At the DFT-HSE06 level, Ta2Co2Ir3Rh (Fmmm) shows a calculated energy gap of 0.00 eV.
According to LAK, NbMoSSe3 (P3m1) has a calculated energy gap of 0.00 eV.
According to DFT-r2SCAN, Zr2SnN (P6_3/mmc) has a calculated energy gap of 0.00 eV.
At the DFT-HSE06 level, CaAl4O7 (C2/c) shows a calculated energy gap of 5.82 eV.
According to DD-r2SCANH, ordered Cs0.5Rb2.5Au2I (C2) has a calculated energy gap of 4.41 eV.
According to DFT-r2SCAN, MgAl2O4 spinel (Fd-3m) has a calculated energy gap of 6.20 eV.
According to DFT-HSE06, GaAlPSb (Pmm2) (+3% biaxial strain in the (010) plane) has a calculated energy gap of 0.47 eV.
According to DFT-HSE06, LaWN3 (Pmc21) has a calculated energy gap of 1.14 eV. In experiments on LaWN3 (R3c), the band gap is 1.2 eV (powder).
According to DFT-HSE06, SrZrPb2O7 (C2) has a calculated energy gap of 1.95 eV.
At the DFT (LDA) level, NaInSnF6 (P312) shows a calculated energy gap of 2.87 eV.
According to HSEsol, Nb5Ag (Cmmm) (-1.5% strain applied along the [100] axis) has a calculated energy gap of 0.00 eV.
According to r2SCAN0, Pb7SnS8 (P4/mmm) (remark: doubtful: the k-mesh, or the interpolation on it, may be too coarse) has a calculated energy gap of 1.20 eV.